Calculated properties

r2SCAN+rVV10 predicts that BaP3 in P21/c has a bulk modulus B0 of 45 GPa.
r2SCAN+rVV10 predicts that Bi24NbSb7Te48 in P1 has a bulk modulus B0 of 25 GPa.
DFT-r2SCAN predicts that Zr2MoIn in Fm-3m has a bulk modulus B0 of 134 GPa.
DFT-r2SCAN predicts that Sr4Pd5Zn3 in P-6m2 has a bulk modulus B0 of 56 GPa.
DFT-r2SCAN gives Sr3Cu2Sc2O5S2 in I4/mmm a bulk modulus B0 of 102 GPa.
DFT-r2SCAN predicts that La4Ge7 in C2221 has a bulk modulus B0 of 68 GPa.
r2SCAN+rVV10 predicts that NiTh4S3 in I4/mmm has a bulk modulus B0 of 113 GPa.
DFT-r2SCAN gives GeVO2 in R-3m a bulk modulus B0 of 129 GPa.
DFT-r2SCAN predicts that Pd8As2P in C2/m has a bulk modulus B0 of 153 GPa.
DFT-r2SCAN predicts that Th3Ru in Cmcm has a bulk modulus B0 of 69 GPa.
DFT-r2SCAN gives LaMg6Sn2 in C2/m a bulk modulus B0 of 47 GPa.
DFT-r2SCAN predicts that MgFeIr in Imma has a bulk modulus B0 of 148 GPa.
DFT-r2SCAN gives MoGeSi in I4mm a bulk modulus B0 of 196 GPa.
DFT-r2SCAN predicts that Ta2WOs in Fm-3m has a bulk modulus B0 of 287 GPa.
DFT-r2SCAN predicts that K3BiO3 in I-43m has a bulk modulus B0 of 29 GPa.
DFT-r2SCAN predicts that SmTiPt6 in P4/mmm has a bulk modulus B0 of 209 GPa.
DFT-r2SCAN predicts that YbVO3 in Pnma has a bulk modulus B0 of 198 GPa.
r2SCAN+rVV10 gives Bi2Ga4O9 in Pbam a bulk modulus B0 of 108 GPa. In experiments on Bi2Ga4O9 (Pbam), the bulk modulus is 102 GPa (synchrotron powder XRD in diamond anvil cell).
DFT-r2SCAN gives Ba6Ga2O in P21/c a bulk modulus B0 of 18 GPa.
r2SCAN+rVV10 predicts that Sc6In2O in P-3m1 has a bulk modulus B0 of 83 GPa.
DFT-r2SCAN gives HgNO3 in P21 a bulk modulus B0 of 18 GPa.
DFT-r2SCAN predicts that YCu3Ni4O12 in Im-3 has a bulk modulus B0 of 227 GPa.
r2SCAN+rVV10 predicts that La4PbSb2 in I-42d has a bulk modulus B0 of 47 GPa.
DFT-r2SCAN predicts that Ni6GaTe2 in I4mm has a bulk modulus B0 of 124 GPa.